| Formula | Functional | Remark | Mean carrier speed at the Fermi energy [10⁵ m/s] | Spin polarization P close to the Fermi level [%] | max. atomic spin moment ms [Bohr magnetons] | measured |
|---|---|---|---|---|---|---|
| B1 CrN | r2SCAN | not the ground state | 2.594 | 74.58 | 2.861 | ordered moment = 2.4 μB (for Cr, in the orthorhombic phase below the Néel point, by neutron diffraction) |